DFT results

Within HSE, double perovskite YBa2SbO6 is found to have a theoretical band gap of 5.83 eV. Ir2SrSi2 [I4/mmm, #139] was studied in GGA-PBEsol, where its logarithmic mean energy of the phonons that couple equals 20.3 meV and its product of λ and the phonons' mean square energy equals 167 meV². Within at 0 K, r2SCAN, WSb2O6 [Pc] is found to have a largest clamped Pockels coefficient r of 17.33 pm/V, a clamped n³r in the best direction of 245.2 pm/V and a largest clamped n³r over the permittivity along the field of 6.88 pm/V. Si3B2O9 [C2, #5] was studied in r2SCAN+rVV10, where its density equals 2.58 g/cm³ and its cohesive energy equals 6.63 eV/atom. Within r2SCAN+rVV10, Mg2SrSb2 [P-3m1, #164] is found to have a highest vibration at Γ, without the longitudinal shift of 246 cm⁻¹, a frequency of the strongest Raman line of 78 cm⁻¹, a scattering efficiency of the strongest Raman line above 50 cm⁻¹ of 1223.4 10⁻⁹ per cm and steradian, a scattering efficiency of all the Raman lines above 50 cm⁻¹, longitudinal ones aside of 2569.3 10⁻⁹ per cm and steradian and a share of the strongest Raman line in the spectrum's area of 48 %. Zr2Na5F13 [C2/m, #12] was studied in HSE, where its theoretical band gap equals 8.59 eV. In experiments on NaAlF4 (Cmcm), the volume is 11.84 Å³/atom (diffraction). NaAlF4 (sodium tetrafluoroaluminate) [C2, #5] was studied in GGA-PBEsol, where its volume equals 13.7 Å³/atom. Cs3CdIn8 [I-4m2] was studied in r2SCAN+rVV10, where its volume equals 34.3 Å³/atom.